[RS-DDH] Mg3S2Se in #71, As-for-S substitution (As_S), on 1 of 18 sublattice sites (remark: doubtful: the run may have ended in a false, metastable or unconverged electronic or spin state): calculated largest spacing between adjacent energy levels near the Fermi level = 1.778 eV, calculated highest occupied to lowest unoccupied eigenvalue gap = 0.000 eV
[HSE06] CdZn3O4 in #4, neutral Cd self-interstitial (Cd_i), cell size N_atoms = 32 (remark: doubtful): calculated largest spacing between adjacent energy levels near the Fermi level = 1.026 eV [experiment: CdZn3O4 (alloy, P63mc): band gap = 2.46 eV (film, near-band-edge luminescence)]